Crystal  Symmetry  Case  lab value  Functional  Remark  Result
AuAl  No. 129  -  -  AM05  -  density of states within about 0.4 eV of the Fermi level 0.276 states/eV per atom
SrPbS2  No. 123  -  -  MS1  -  formation energy -1.4 eV per atom
ordered Cd0.75Hg0.25Pt  No. 139  -  -  r2SCAN meta-GGA  -  density of states within about 0.2 eV of the Fermi level 0.249 states/eV per atom
YSc6AlN8  No. 65  -  -  DFT (PBEsol)  -  shear modulus (Hill average) 150.5 GPa; Young's modulus (Hill average) 363.8 GPa; Poisson's ratio (Hill average) 0.209; longitudinal speed of sound in a polycrystal 9.422 km/s; transverse speed of sound in a polycrystal 5.715 km/s; elastic Debye temperature 840.1 K
Nb3CrRu4  No. 229  -  -  PET-OMat-S (machine-learned potential)  -  bulk modulus 209 GPa
Sc6BiAs2Se3  No. 12  -  -  HSE06 hybrid DFT  -  lowest optical phonon at the zone centre (negative if imaginary) 62.03 cm⁻¹
Ti2MoSb  P4/mmm  -  -  MACE-MPA-0 (machine-learned potential)  -  bulk modulus 127 GPa
silicon  No. 206  (111) in-plane biaxial strain of -1%  -  HSE06 hybrid DFT  -  energy relative to the unstrained cell 2.599 meV/atom; mean in-plane stress, positive in tension -2.274 GPa
delta-tungsten carbide  -  (11-20) in-plane biaxial strain of +1.5%  unstrained WC (P-6m2): volume 10.38 Å³/atom (300 K, diffraction)  HSE06 hybrid DFT  -  volume 11 Å³ per atom
WRu2Zn  No. 225  -  -  DFT (PBEsol)  -  electron-phonon coupling constant λ 0.149; electrons' mean free path at 300 K 16.54 nm
LaCuZnGe2  I-4m2  -  -  DFT (PBEsol)  -  lowest optical phonon at the zone centre (negative if imaginary) -49.57 cm⁻¹
BaRuAs  No. 129  +2% biaxial strain parallel to (001), zero out-of-plane strain  -  DFT (PBEsol)  without LO-TO splitting  highest zone-center phonon frequency 256 cm⁻¹